Measurements on TlBiS2 (R-3m) find a volume of 26.59 Å³/atom (295 K, diffraction).
Task: estimate the r2SCAN result for rhombohedral TlBiS₂ (No. 166).
Answer: volume 27.3 Å³/atom

Q: What does r²SCAN+U give for rhombohedral Zn₃Ni₄O₈ (No. 166)?
A: The volume is 9.8 Å³/atom.